* CoNiGeSi (Pmc21): r2SCAN volume 12.4 Å^3/atom
* BiCd3Sb (Cmme): PBE volume 33.4 Å^3/atom
* nickel monoxide (R-3m): CHGNet 0.3.0 (machine-learned potential) volume 9.4 Å^3/atom; vs observed: NiO (Fm-3m): volume 9.08 Å³/atom (diffraction)
* AlIn3PAs3 (R3m), (0001) biaxial strain, ε = -0.75%: LDA volume 25.2 Å^3/atom
* Al3In5P4As4 (Cm): r2SCAN volume 24.9 Å^3/atom
* Ta2CN (P4/mmm): PET-OMAD-S (machine-learned potential) volume 10.7 Å^3/atom
* HfCaO2S (P4/mmm), 3 GPa: SevenNet-l3i5 (machine-learned potential) volume 16.7 Å^3/atom
* NbW2CN2 (Pm): r2SCAN volume 11.2 Å^3/atom
* MnCs2S2 (Ibam), under uniaxial strain of +0.75% in the [001] direction: PBEsol volume 31.8 Å^3/atom; vs observed: unstrained MnCs2S2 (Ibam): volume 33.54 Å³/atom (diffraction)
* spinel Ni2CoS4, (100) biaxial strain, ε = +1%: PBE volume 15.0 Å^3/atom
* corundum-type gallia, (0001) biaxial strain, ε = +1.2%: PBEsol volume 9.9 Å^3/atom; vs observed: unstrained Ga2O3 (C2/m): volume 10.44 Å³/atom (273 K, diffraction)
* cubic tricesium hexafluoroaluminate (Fm-3m), under uniaxial strain of +1% in the [111] direction: PBE volume 21.0 Å^3/atom; vs observed: unstrained Cs3AlF6 (Fm-3m): volume 20.26 Å³/atom (diffraction)
* MoW3Se8 (Imm2): rVV10 volume 21.4 Å^3/atom
* Hg2Cd3S2Te3 (Cm), (001) biaxial strain, ε = -1.5%: LDA volume 28.9 Å^3/atom
* In2Cu3Ag3 (Pmm2), under uniaxial strain of +2% in the [100] direction: PBEsol volume 16.5 Å^3/atom
* potassium hexabromoselenate(IV) (Fm-3m), under uniaxial strain of +1% in the [110] direction: LDA volume 28.7 Å^3/atom; vs observed: unstrained K2SeBr6 (Fm-3m): volume 30.91 Å³/atom (diffraction)
* Ni4TiAs2 (P42/mnm), under uniaxial strain of +1.5% in the [110] direction: PBEsol volume 12.6 Å^3/atom
* BaLiAs (P-6m2), (0001) biaxial strain, ε = -2.4%: PBE volume 26.5 Å^3/atom
* Ba2CoNiTe4 (P4mm): PBE volume 29.5 Å^3/atom
* Sn2BiNaO6 (P4mm), 3 GPa: PBE volume 13.7 Å^3/atom
* Sn3Si7 (I-4m2), -0.75% uniaxial strain along [001]: PBEsol volume 23.7 Å^3/atom
* rubidium iron tetrafluoride (P4/mmm): r2SCAN volume 16.1 Å^3/atom; vs observed: RbFeF4 (Pbcm): volume 15.30 Å³/atom (diffraction)
* zinc(II) sulfide (R3m): vdW-DF-cx volume 19.4 Å^3/atom; vs observed: ZnS (16-layer polytype, P63mc): volume 19.78 Å³/atom (diffraction)
* MgLiAg4La2 (P4/mmm): r2SCAN volume 23.6 Å^3/atom
* YNa2Te2F (Cmmm): r2SCAN volume 28.5 Å^3/atom
* PtAg (Pm): PBEsol volume 15.6 Å^3/atom
* AlScY6N8 (R-3m): PBEsol volume 13.2 Å^3/atom
* SnO (Pmn21), -1% uniaxial strain along [001]: revPBE+D3(BJ) (remark: doubtful: it relaxed to a cell whose proportions differ from the given one's by over 8%) volume 17.5 Å^3/atom; vs observed: unstrained SnO (P4/nmm): volume 18.13 Å³/atom (296 K, diffraction)
* Ta2MoCN2 (Amm2): PBEsol volume 11.2 Å^3/atom
* Mo2W3Nb (Amm2), under uniaxial strain of +2.25% in the [010] direction: r2SCAN volume 16.3 Å^3/atom
* AlYIn2N4 (I-4): MACE-MPA-0 (machine-learned potential) volume 15.1 Å^3/atom
* CoIrMn2 (C2/m), 7.5 GPa: MACE-MPA-0 (machine-learned potential) (remark: not the ground state) volume 11.5 Å^3/atom